First-principles data

With PBE, we obtain for AlAs3Ga3P [R3m, No. 160] a volume per atom of 23 Å³ per atom. With CHGNet 0.3.0 (machine-learned potential), we obtain for RhCo [R-3m] a volume per atom of 13 Å³ per atom. With PBE, we obtain for Ge2HfO8Sn [C222, No. 21] a volume per atom of 13 Å³ per atom. With PBEsol, we obtain for ordered Nb3Al0.5Ga0.5 [Pm-3, No. 200] a volume per atom of 17 Å³ per atom. With PBE, we obtain for nickel disilicide [Fm-3m, No. 225] a volume per atom of 13 Å³ per atom. Experimentally, NiSi2 (Fm-3m) has a volume of 13.17 Å³/atom (diffraction). Calculations on Al2InO6Y [R32, No. 155] with r2SCAN yield a volume per atom of 10 Å³ per atom. Calculations on Hf2NbO12Pb4Zr [I4/mmm, No. 139] with PBE yield a volume per atom of 14 Å³ per atom. Calculations on In5P4Sb [I-4m2] with PET-OMat-S (machine-learned potential) yield a volume per atom of 28 Å³ per atom. Calculations on Li3LaAg4 [Im-3m] with PW91 yield a volume per atom of 20 Å³ per atom. Calculations on Al6PN5 [Cm] with PBEsol yield a volume per atom of 12 Å³ per atom. Calculations on InO3Sc [R3c, No. 161] with r2SCAN yield a volume per atom of 12 Å³ per atom. With PET-OMat-S (machine-learned potential), we obtain for gray As [R-3m] a volume per atom of 23 Å³ per atom. In experiments on As (R-3m), the volume is 21.53 Å³/atom (diffraction). Calculations on Sb2SeTe2 [R-3m, No. 166] with PBE+D4 yield a volume per atom of 30 Å³ per atom. Calculations on ordered Zn0.75Cd0.25P2 [C222, No. 21] with PBE+D3 yield a volume per atom of 20 Å³ per atom. With PBE+D3(BJ), we obtain for S4SnTi [P2/m, No. 10] a volume per atom of 20 Å³ per atom. Calculations on In2HfSiO7 [Cm] with PBEsol yield a volume per atom of 14 Å³ per atom. With PBE, we obtain for WZ indium phosphide a volume per atom of 27 Å³ per atom. When InP (F-43m) is measured, the volume is 25.27 Å³/atom (diffraction). Calculations on GeMoSi [I4mm, No. 107] with PET-MAD-S 1.6 (machine-learned potential) yield a volume per atom of 14 Å³ per atom. With PBEsol, we obtain for LaRu3Si2 [P6/mmm, No. 191] a volume per atom of 16 Å³ per atom. As measured, LaRu3Si2 (P63/m) has a volume of 16.55 Å³/atom (diffraction). With PBEsol, we obtain for CdMgSe5Zn3 [R3m, No. 160] a volume per atom of 24 Å³ per atom. Calculations on ordered GaP0.5Sb0.5 [I-42d, No. 122] with LDA yield a volume per atom of 23 Å³ per atom. With PBE, we obtain for TiW2 [Fmmm] a volume per atom of 16 Å³ per atom. With SevenNet-0 (machine-learned potential), we obtain for SrCaPd2In [Cc] a volume per atom of 25 Å³ per atom. Calculations on Hf4ZrSe10 [C2/m] with r2SCAN+D3(BJ) yield a volume per atom of 25 Å³ per atom. Calculations on ordered W0.5Mo0.5Si2 [Cmmm, No. 65] with MACE-MPA-0 (machine-learned potential) yield a volume per atom of 14 Å³ per atom. Calculations on titanium oxybromide [Pmmn, No. 59] with rev-vdW-DF2 yield a volume per atom of 18 Å³ per atom. When TiOBr (Pmmn) is measured, the volume is 18.77 Å³/atom (diffraction). With PBEsol, we obtain for CaHgP [P-62m, No. 189] a volume per atom of 22 Å³ per atom. With LDA, we obtain for graphite (carbon) [P63/mmc, No. 194] a volume per atom of 9 Å³ per atom. As measured, C (P63/mmc) has a volume of 8.82 Å³/atom (diffraction). With PET-OMat-S (machine-learned potential), we obtain for InW3 [Fm-3m, No. 225] a volume per atom of 17 Å³ per atom. Calculations on FeB4 [Pnnm] with PBE yield a volume per atom of 7 Å³ per atom. Experiment gives FeB4 (Pnnm) a volume of 7.28 Å³/atom (diffraction). Calculations on ordered Sn0.5Ge2.5N4 [Pm, No. 6] with PET-OMAD-S (machine-learned potential) yield a volume per atom of 13 Å³ per atom. With Stillinger-Weber (force field), we obtain for CdHgSSe [P3m1, No. 156] a volume per atom of 26 Å³ per atom.